r²SCAN+rVV10 gives InGa3TeSe3 (P3m1) (-1.5% biaxial strain in the (0001) plane) a mean atomic volume of 26.6 A^3/atom.
DFT (LDA) gives antiperovskite La3InN (Pm-3m) (at 1 GPa) a mean atomic volume of 25.6 A^3/atom. As measured, La3InN (Pm-3m) at ambient pressure has a volume of 26.96 Å³/atom (diffraction).